Compound & Symmetry & Case & Method & Volume [Å³ per atom] & lab value \\
\hline
AlPSSe3 & P1, #1 & - & r2SCAN-L & 25.5 & - \\
BaTiP2 & C2/m, #12 & - & DFT-HSE06 & 22.5 & - \\
RbNaBr2 & R-3m, #166 & - & DFT-HSE06 & 34.0 & - \\
AlIn3Te4 & I422, #97 & - & HISS & 31.8 & - \\
LiTiRhPb & F-43m, #216 & -0.5% [001] uniaxial strain & PET-OMat-S (machine-learned potential) & 16.4 & - \\
CaHf2Ir2 & Fmmm, #69 & - & DFT-HSE06 & 22.0 & - \\
Cs2SrMnI2Br4 & I4/mmm & - & r2SCAN+rVV10 & 38.4 & - \\
CaTi2Ir2 & I4/mmm, #139 & 5 GPa & DFT-r2SCAN & 18.7 & - \\
gittinsite (CaZrSi2O7) & - & - & MACE-MPA-0 (machine-learned potential) & 12.9 & volume 12.38 Å³/atom (diffraction) \\
β-cristobalite SiO2 & I-42d & - & DFT (LDA) & 14.7 & SiO2 (P3221): volume 12.56 Å³/atom (diffraction) \\
Cs2RbSbF6 & Fm-3m & - & DFT-HSE06 & 23.4 & - \\
NbAgRu & P6_3/mmc, #194 & - & MACE-MPA-0 (machine-learned potential) & 16.3 & - \\
Li2InGaSe4 & I-4, #82 & 6 GPa & PBEsol+D3(BJ) & 21.0 & - \\
AgBiF4 & I41/amd & +1.6% biaxial strain in the (001) plane & PBEsol+D3 & 15.3 & - \\
Cs2KNaOI2 & Immm, #71 & - & r2SCAN+D3(BJ) & 36.9 & - \\
AgIn3P2Se2 & P-4m2, #115 & - & DFT-PBEsol & 26.4 & - \\
GaAl5As5Sb & P3m1, #156 & - & mBEEF & 23.8 & - \\
CsK2BiO4 & I-42m, #121 & 5 GPa & DFT-r2SCAN & 19.8 & - \\
Ba2ErTaO6 & Fm-3m & - & MACE-MPA-0 (machine-learned potential) & 15.3 & - \\
AgBi3Se6 & P-1, #2 & - & DFT-r2SCAN & 28.1 & - \\
NiTa7 & P4/mmm, #123 & - & PET-OMat-S (machine-learned potential) & 17.4 & - \\
SnZnSeTe & Pm, #6 & - & HISS & 31.0 & - \\
D022 NbNi3 & - & +2% [001] uniaxial strain & DFT-r2SCAN & 12.1 & unstrained NbNi3 (I4/mmm): volume 12.14 Å³/atom (diffraction) \\
tetragonal SiS2 & - & (110) biaxial strain, ε = -0.8% & DFT-PBEsol & 21.5 & unstrained SiS2 (I-42d): volume 21.34 Å³/atom (diffraction) \\